Calculated properties

According to DFT-r2SCAN, the tantalum niobium indium carbide TaNb<sub>2</sub>InC<sub>2</sub> (space group R3m) has a total magnetic moment per atom of 0.00 μ_B/atom.

According to DFT-r2SCAN, the magnesium niobium nitride MgNbN<sub>2</sub> (space group R-3m) has a total magnetic moment per atom of 0.00 μ_B/atom.

According to DFT-r2SCAN, the lanthanum palladium arsenide LaPdAs<sub>2</sub> (space group P4/nmm) has a total magnetic moment per atom of 0.00 μ_B/atom.

According to DFT-r2SCAN, sodium magnesium fluoride (space group Pnma) has a total magnetic moment per atom of 0.00 μ_B/atom.

According to DFT-r2SCAN, LiCu3Ti5O6 (space group I4mm) (remark: the magnetic order is undecided) has a total magnetic moment per atom of 0.00 μ_B/atom.

At the DFT-r2SCAN level, CsCd2As2H (space group I4mm) shows a total magnetic moment per atom of 0.00 μ_B/atom.

According to DFT-r2SCAN, KCuSi2 (space group Ama2) has a total magnetic moment per atom of 0.00 μ_B/atom.

According to r²SCAN+rVV10, SiB2O5 (space group C2) has a total magnetic moment per atom of 0.00 μ_B/atom.

At the r²SCAN+D4 level, SiBr2 (space group Cmcm) shows a total magnetic moment per atom of 0.00 μ_B/atom.

At the DFT-PBE level, YbSbN2 (space group R-3m) shows a total magnetic moment per atom of 0.00 μ_B/atom.

According to r²SCAN+rVV10, CuGa2Se3I (space group Cm) has a total magnetic moment per atom of 0.00 μ_B/atom.

According to DFT-r2SCAN, FeGeSe<sub>2</sub> (space group Pc) has a total magnetic moment per atom of 0.00 μ_B/atom.

According to DFT-r2SCAN, Sc2IrAu (space group Fm-3m) has a total magnetic moment per atom of 0.00 μ_B/atom.

According to DFT-r2SCAN, Na2Ba2O (space group Ibam) has a total magnetic moment per atom of 0.00 μ_B/atom.

According to r²SCAN+rVV10, Bi2SnSe4 (space group C2/m) has a total magnetic moment per atom of 0.00 μ_B/atom.

At the DFT-r2SCAN level, Cu<sub>2</sub>OF<sub>2</sub> (space group C2/c) shows a total magnetic moment per atom of 0.00 μ_B/atom.

At the r²SCAN+rVV10 level, BaCuTeF (space group P4/nmm) shows a total magnetic moment per atom of 0.00 μ_B/atom.

At the r²SCAN+rVV10 level, Mg<sub>4</sub>SbS<sub>2</sub>Br (space group I-42m) shows a total magnetic moment per atom of 0.00 μ_B/atom.

According to DFT-r2SCAN, BaInSbO (space group Pmn2<sub>1</sub>) has a total magnetic moment per atom of 0.00 μ_B/atom.

At the HSE06+D3 level, Hg<sub>3</sub>AsSe<sub>4</sub>Br (space group P6<sub>3</sub>mc) shows a total magnetic moment per atom of 0.00 μ_B/atom.

According to DFT-r2SCAN, the vanadium iridium boride V<sub>3</sub>IrB<sub>4</sub> (space group P-6m2) has a total magnetic moment per atom of 0.00 μ_B/atom.

According to DFT-r2SCAN, the manganese arsenide Mn<sub>3</sub>As<sub>2</sub> (space group Pn-3m) has a total magnetic moment per atom of 0.00 μ_B/atom. Experiment gives Mn3As2 (C2/m) a saturation moment per atom of 0.1938 μB (magnetometry).

At the DFT-r2SCAN level, SrYbNi2P2 (space group P63/mmc) shows a total magnetic moment per atom of 0.00 μ_B/atom.

According to r²SCAN+D4, ordered GaI<sub>0.5</sub>Br<sub>0.5</sub> (space group Amm2) has a total magnetic moment per atom of 0.00 μ_B/atom.

According to r²SCAN+rVV10, the thallium mercury bromide TlHgBr<sub>3</sub> (space group P4/mmm) has a total magnetic moment per atom of 0.00 μ_B/atom.

At the r²SCAN+rVV10 level, the lanthanum nickel chloride La<sub>3</sub>NiCl<sub>3</sub> (space group Pm-3m) shows a total magnetic moment per atom of 0.00 μ_B/atom.

At the r²SCAN+rVV10 level, TlGeCl<sub>3</sub> (space group R3c) shows a total magnetic moment per atom of 0.00 μ_B/atom.

According to DFT-r2SCAN, LiLuSi (space group P-62m) has a total magnetic moment per atom of 0.00 μ_B/atom.

According to DFT-r2SCAN, the tantalum selenide Ta<sub>2</sub>Se<sub>3</sub> (space group P2<sub>1</sub>/m) has a total magnetic moment per atom of 0.00 μ_B/atom.

At the DFT-r2SCAN level, the scandium nickel hydride ScNi<sub>4</sub>H<sub>4</sub> (space group I4/m) shows a total magnetic moment per atom of 0.00 μ_B/atom.

At the DFT-r2SCAN level, intermetallic Th<sub>3</sub>Pt<sub>4</sub> (space group I-43d) shows a total magnetic moment per atom of 0.00 μ_B/atom.

According to DFT-PBEsol, the tantalum vanadium hydride TaV<sub>3</sub>H<sub>4</sub> (space group C2/m) has a total magnetic moment per atom of 0.00 μ_B/atom.